Simulation summary

- trigonal LiCuMgSe2 in P3m1: r2SCAN mass density 4.66 g/cc, energy above the convex hull of competing phases 52 meV/atom, cohesive energy per atom 3.46 eV/atom
- RuPt8 in P4/nmm: r2SCAN enthalpy of formation 0.0 eV/atom
- tetragonal magnesium sulfide in P4mm, NM calculation: r2SCAN average volume per atom 18 Å³ per atom; vs measured: MgS (Fm-3m): volume = 17.61 Å³/atom (diffraction)
- ZnAl2SiO6 in R3: r2SCAN+U shear modulus G 137 GPa, Young's modulus (Y) 348 GPa
- (10-10) hexagonal ZrWC2 surface in P63/mmc: r2SCAN surface energy 2.9 J/m^2
- triclinic ordered LiSr0.75Ca0.25Ga0.5Al0.5N2 in P-1: r2SCAN mass density 4.21 g/cc, cohesive energy per atom 4.18 eV/atom
- cubic Fe2OsIr in Fm-3m: r2SCAN enthalpy of formation 0.0 eV/atom
- (100) tetragonal Sc3In(AsO4)4 surface in P-4m2: r2SCAN surface energy 0.7 J/m^2
- (510) tetragonal Zr3Si surface in P42/n: r2SCAN work function 3.5 eV
- TaIrSi in F-43m, (110) surface: r2SCAN surface energy 2.8 J/m^2
- cubic KNa2SbSe3 in P213: r2SCAN+rVV10 enthalpy of formation -1.1 eV/atom
- B-Nb2O5 in C2/c: r2SCAN enthalpy of formation -2.9 eV/atom; vs measured: Nb2O5 (phase not stated): formation enthalpy = -454 kcal/mol (298 K)